DFT results

- wurtzite BeO (space group P6_3mc), +0.8% biaxial strain in the (10-10) plane: Tersoff (force field) lowest optical phonon frequency at Γ (imaginary shown as negative) 396.4 cm-1
- ordered PbGe0.5Si0.5O4 (space group Cmm2), on the lattice of Sn2GeSiO8: LDA computed band gap 0.5 eV
- chromium niobium telluride CrNbTe4, 2D sheet: HSE06 computed band gap 0.0 eV
- TiTa2Nb3N6 (space group P3m1), -0.8% biaxial strain in the (0001) plane: r2SCAN atomic volume 11 Å^3/atom
- In (space group I41/amd): r2SCAN atomic volume 27 Å^3/atom [experimental value: In (I4/mmm): volume 26.14 Å³/atom (diffraction)]
- titanium nickel silicide Ti3NiSi8 (space group Pm-3m): PET-OMat-S (machine-learned potential) lowest optical phonon frequency at Γ (imaginary shown as negative) -110.1 cm-1
- zirconium niobium nitride Zr3NbN4 (space group Pm-3m): PBEsol atomic volume 11 Å^3/atom
- NbZr3O8 (space group I4/mmm), at 4.5 GPa: r2SCAN computed band gap 0.0 eV
- ordered LaAl0.5In0.5Ge0.5Si0.5 (space group Imm2), +1.5% uniaxial strain along [100]: PET-OMat-S (machine-learned potential) strain energy 1.165 meV/atom, tension-positive uniaxial stress 0.981 GPa
- intermetallic Co3Au3Sn2 (space group R-3m): vdW-DF-cx (remark: doubtful: it includes the strain energy of another functional's geometry) ΔE_f 0.3 eV/atom
- MgZnSnO4 (space group Imma), +2% biaxial strain in the (001) plane: PBEsol d_max from Zn to its first coordination shell 2.142 Å, strain perpendicular to the (001) plane -2.605 %
- MgZnO2 (space group P3m1): PBEsol CBM effective mass 0.25 m_e
- Ag3SbO4 (space group P-43n): SevenNet-l3i5 (machine-learned potential) atomic volume 16 Å^3/atom
- ordered Sr0.5Ca0.5Te (space group P4/mmm): GW (G0W0 from PBE) computed min. direct gap 2.932 eV
- intermetallic Rh4CoAl3 (space group P3m1): PBEsol DOS near E_F (about ±0.2 eV) 0.662 states/eV per atom, spin polarisation of the electronic states near the Fermi level -11.37 %, largest atomic spin magnetic moment 1.075 μ_B
- Mn2AlB2 MAB phase (space group Cmmm), +1.2% uniaxial strain along [100]: CHGNet 0.3.0 (machine-learned potential) atomic volume 9 Å^3/atom [experimental value: unstrained Mn2AlB2 (Cmmm): volume 9.35 Å³/atom (diffraction)]